First-principles data

Task: estimate the HSEsol result for AgNbSe3 in #63.
Answer: calculated electronic band gap 0.00 eV

Task: estimate the HSEsol result for Sc2ZrGa in #123.
Answer: calculated electronic band gap 0.00 eV

Q: What does HSE06 hybrid DFT give for low-cristobalite AlPO4 in #20?
A: The calculated electronic band gap is 7.37 eV.
When AlPO4 (phase not stated) is measured, the optical gap is 8.1 eV.

Q: What does PBEsol+DMFT give for NiZnSi in #74?
A: The calculated electronic band gap is 0.00 eV.

Task: estimate the HSE06 hybrid DFT result for SrZnPdGe2 in #119.
Answer: calculated electronic band gap 0.00 eV

Task: estimate the rVV10 result for Li2Al2SeTe3 in #156.
Answer: calculated electronic band gap 0.00 eV

Q: What does HSE06 hybrid DFT give for Ca2GaSbO6 in I4/m?
A: The calculated electronic band gap is 4.07 eV.

Q: What does HSE06+D3(BJ) give for 1T-HfS2?
A: The calculated electronic band gap is 1.85 eV.
Experimentally, it has a band gap of 1.99 eV (1T, CdI2-type, 300 K, optical absorption).

Q: What does DFT (PBEsol) give for Ag2CdSnSe4 in #121 (+1.5% equibiaxial strain in (110))?
A: The calculated electronic band gap is 0.00 eV.

Task: estimate the PBEsol+U result for Ba3SiS4O in #160.
Answer: calculated electronic band gap 2.79 eV

Q: What does HSE03+SOC give for HfAg in #51?
A: The calculated electronic band gap is 0.00 eV.

Task: estimate the HSE06 hybrid DFT result for ZrV2TaN4 in P2/m.
Answer: calculated electronic band gap 0.00 eV